rhombohedral Li7 O6 Ti1 in R3, rhombohedral; SevenNet-0 (machine-learned potential); bulk modulus: 76 GPa
monoclinic F6 Fe1 K2 Mg1 in C2/m, monoclinic; DFT-PBE; lowest optical phonon at the zone centre (negative if imaginary): 86.50 cm⁻¹
orthorhombic Cl3 Cs2 F3 Pt1 in Fmm2, orthorhombic; DFT-PBEsol; volume: 25.6 Å³ per atom
orthorhombic C1 O2 in Fddd, orthorhombic; DFT-PBEsol; theoretical smallest direct gap: 5.373 eV
orthorhombic As1 In6 P5 in C222, orthorhombic, (001) plane strained biaxially by +3%; DFT-PBEsol; lattice constant a: 6.087 Å; lattice constant b: 18.25 Å; lattice constant c: 5.705 Å; density: 4.814 g/cm³; mean distance to the nearest neighbour: 2.575 Å; shortest distance from In to its first shell of neighbours: 2.567 Å
orthorhombic Pb1 Se1 in Cmcm, orthorhombic; rev-vdW-DF2; volume: 28.7 Å³ per atom [experiment: Pb1 Se1 (Fm-3m): volume 28.45 Å³/atom (120 K, diffraction)]
tetragonal In1 N4 Sc2 Y1 in I-4m2, tetragonal, (001) plane strained biaxially by +1.5%; DFT-PBEsol; volume: 12.6 Å³ per atom
CoPtNi2 in P4mm; rSCAN; theoretical band gap: 0.00 eV
tetragonal Na1 O2 S1 Ta1 in P4/mmm, tetragonal; PW91; theoretical smallest direct gap: 1.299 eV
cubic Co in Im-3m, cubic; WC; net moment: 1.73 μB per atom [experiment: saturation moment per atom 1.41 μB (bcc)]
Ru2GeSi in P21, +0.5% biaxial strain in the (001) plane; PET-OMat-S (machine-learned potential); energy relative to the unstrained cell: 0.463 meV/atom; mean in-plane stress, positive in tension: 1.040 GPa
trigonal S3 Se1 Ti1 V1 in P3m1, trigonal; DFT (LDA); net moment: 0.00 μB per atom
monoclinic O4 Si1 Ti1 in C2, monoclinic, (001) plane strained biaxially by +0.5%; DFT-PBE; lattice constant a: 5.672 Å; lattice constant b: 9.824 Å; lattice constant c: 9.116 Å; density: 1.830 g/cm³; mean distance to the nearest neighbour: 1.682 Å; shortest distance from Ti to its first shell of neighbours: 1.815 Å
orthorhombic ordered WS1.5Te0.5 in Imm2, orthorhombic, [100] axis strained uniaxially by +0.5%; rev-vdW-DF2; energy relative to the unstrained cell: 0.302 meV/atom; uniaxial stress, positive in tension: 0.953 GPa
hexagonal Cl3 Co1 Cs1 in P63/mmc, hexagonal; DFT (LDA); net moment: 0.60 μB per atom
monoclinic Ca2 Ir1 Ni1 O6 in P21/c, monoclinic; DFT (r2SCAN); theoretical gap between filled and empty bands at the mesh's k-points, which can be wider than the band gap (0 if under 0.1 eV): 0.00 eV